Simulation summary

| formula | symmetry | case | functional | average volume per atom [Å3/atom] | experiment |
|---|---|---|---|---|---|
| CoPt8 | I4/mmm | +0.75% biaxial strain in the (001) plane | DFT (r2SCAN) | 15 | - |
| Ca4SeTe3 | Cmmm | - | DFT (r2SCAN) | 31 | - |
| Hg2Zn5S4Se3 | R3m | - | Stillinger-Weber (force field) | 23 | - |
| GeSSe | Pmn21 | - | rev-vdW-DF2 | 22 | - |
| Sc2O2Se | P-3m1 | - | SevenNet-0 (machine-learned potential) | 15 | - |
| Al4BiAsSb2 | R3m | - | r2SCAN+D3(BJ) | 28 | - |
| dhcp Pd | P63/mmc | +0.8% uniaxial strain along [11-20] | rMS-RPBEl | 15 | unstrained Pd (Fm-3m): volume = 14.75 Å³/atom (diffraction) |
| Y4S4TeSe | C2/m | - | DFT-LDA | 27 | - |
| LiAlF4 | Cmmm | - | DFT (r2SCAN) | 10 | - |
| manganese hexafluorotitanate | Fm-3m | +2% uniaxial strain along [111] | PBEsol+U | 16 | - |
| CaZn3O4 | Pm-3m | - | AM05 | 11 | - |
| Ir2SbAsTe2 | Pm | - | hybrid DFT (HSE06) | 22 | - |
| ScLaSi2 | Amm2 | - | PET-OMat-S (machine-learned potential) | 22 | - |
| ZrSnO4 | I-4m2 | +2.4% biaxial strain in the (001) plane | rigid-ion Morse (force field) | 14 | - |
| vacancy-ordered layered perovskite cesium bismuth bromide | - | -1.5% biaxial strain in the (0001) plane | DFT (r2SCAN) | 39 | unstrained Cs3Bi2Br9 (P-3m1): volume = 38.79 Å³/atom (diffraction) |
| Sn3Si2Ge | Cm | - | GFN1-xTB (tight binding) | 27 | - |
| Bi2Sb2S2Te3Se | Cm | - | HSE06+D3(BJ) | 28 | - |
| Ba2Ni2SnSbGe4 | Amm2 | - | DFT (PBEsol) | 21 | - |
| Pb2SeTe | P4/nmm | +2.4% biaxial strain in the (001) plane | DFT-LDA | 32 | - |
| NiB4 | R-3m | - | SG4 | 7 | - |
| In2S3 | R-3c | -1% biaxial strain in the (11-20) plane | MACE-MPA-0 (machine-learned potential) | 22 | unstrained In2S3 (R-3c): volume = 21.83 Å³/atom (diffraction) |
| TiMoVCrC2 | P4mm | - | LAK | 11 | - |
| ZnN6 | P21/c | +0.75% uniaxial strain along [010] | rVV10 | 14 | - |
| CoRu3Sn8 | P422 | - | DFT (PBEsol) | 19 | - |